Simulation summary

Crystal	Space group	System	Theory	Remark	Result	measured
hexagonal Nb$_{3}$AlC$_{2}$	P6$_{3}$/mmc	single hafnium impurity atom	r²SCAN	-	solution energy of Hf -1.21 eV; solution energy of Hf referenced to its chemical potential at saturation -0.05 eV; change in supercell volume due to one Hf atom 2.6 Å3	-
orthorhombic Nd$_{3}$SbO$_{7}$	Cmcm	-	r²SCAN	-	cell volume per atom 15 Å³/atom	-
rhombohedral Pm$_{2}$Ga$_{2}$Se	R-3m	-	HSE06+D3	4f moments left out	net magnetic moment μ 0.0 Bohr magnetons per atom	-
SeO2	P42/mbc	-	r2SCAN+rVV10	-	cell volume per atom 14 Å³/atom	volume = 14.58 Å³/atom (139 K, diffraction)
rhombohedral CdAl$_{4}$Sb$_{4}$S	R3m	-	r²SCAN	-	net magnetic moment μ 0.0 Bohr magnetons per atom	-
MnNi6Al	P4/mmm	(112) surface	RPBE	-	H adsorption energy (RPBE) -0.61 eV	-
monoclinic V$_{3}$W$_{4}$Mo$_{4}$(401)	C2/m	-	r²SCAN	-	surface energy γ 3.5 J/m2	-
monoclinic InAsTe$_{3}$(10-1)	Cm	-	r²SCAN	-	surface energy γ 0.2 J/m2	-